Calculated properties

PET-OMat-S (machine-learned potential) gives Hg₄SeS₃ (Pmm2) a bulk modulus B of 47 GPa.
HSE06@PBE predicts that MgHf₂O₅ (001) (Cmcm) (film 5.2 angstroms in thickness) has an E_vac − E_CBM of 1.86 eV.
In experiments on WN (P-6m2), the volume is 10.23 Å³/atom (diffraction). DFT-PBEsol gives tungsten mononitride (P6₃/mmc) an atomic volume of 9.9 Å³ per atom.
DFT-r2SCAN gives V_P⁰ in niobium phosphide (I4₁md) (P-rich case, periodic cell with 36 atoms) (remark: doubtful) a defect formation enthalpy ΔHf of 4.21 eV.
DFT-PBE gives TaVN₂ (112̄0) (P6̄m2) (film 4.3 angstroms in thickness) a surface energy per unit area of 2.96 J m-2.
revPBE predicts that the (11-20) surface of Pb2SSe (R-3m) (8.6 Å film) (remark: doubtful: it includes the strain energy of another functional's geometry) has a surface energy per unit area of 0.14 J m-2.
DFT-PBEsol predicts that α-quartz silica (0001) (film 5.5 angstroms in thickness) has an average nearest-neighbor distance of 1.578 angstrom, a slab thickness between the outermost nuclei of 4.477 angstrom and a shortest interatomic distance d_min of 1.525 angstrom.
DFT-r2SCAN gives a (101̄0) thin film of MnPdGe (approx. thickness 10 Å, Hf instead of the outermost Pd) a mean density of states in a window of roughly ±0.2 eV centred on EF of 0.510 states/eV per atom, a spin polarization near the Fermi level of -6.06 % and a largest local magnetic moment (spin contribution) of 3.727 μ_B.
When CsPbBr3 (orthorhombic perovskite, Pnma) is measured, the ionisation energy is 5.61 eV (film, UPS). HSE06@PBE gives the (010) surface of orthorhombic CsPbBr3 (Pnma) (4.5 Å film) an ionization energy of 6.96 eV.
MACE-MPA-0+D3(BJ) (machine-learned potential) gives V_In⁰ (site 3 of 3) in ScIn₃Al₂N₆ (P3m1) (36-atom supercell, referenced to the pure elements) a defect formation enthalpy ΔHf of 5.77 eV.
DFT-PBEsol predicts that Pb substituting for In (site 1 of 2) in In2Ga2AlAs5 (Cm) (1 in 6) (remark: doubtful) has a substitutional energy of 1.27 eV.
DFT-r2SCAN predicts that InGaAs₂ (100) (Pmn2₁) (film 4.1 angstroms in thickness) has an average nearest-neighbor distance of 2.447 angstrom, a slab thickness between the outermost nuclei of 2.725 angstrom and a shortest interatomic distance d_min of 2.394 angstrom.
DFT-PBE gives Ga_Zn in MgZnSe₂ (R3m) (1/7 substitution) a cell length a of 4.179 angstrom, a lattice parameter c of 20.36 angstrom, a mean distance between the dopant and its 4 nearest neighbours of 2.619 angstrom and a relative change in mean atomic volume of 1.690 %.
r2SCAN+rVV10 gives N_O in HfOTe (P3m1) (N doping level: 11.1%) a mean density of states in a window of roughly ±0.4 eV centred on EF of 0.116 states/eV per atom.
MACE-MPA-0 (machine-learned potential) gives ScInGa₂O₆ (R3) an atomic volume of 11.3 Å³ per atom.
PET-MAD-S 1.6 (machine-learned potential) gives Al_Cu⁰ (site 2 of 2) in Cu₂InAlSe₄ (I4̄) (32-atom supercell, referenced to the pure elements) a defect formation enthalpy ΔHf of 0.65 eV.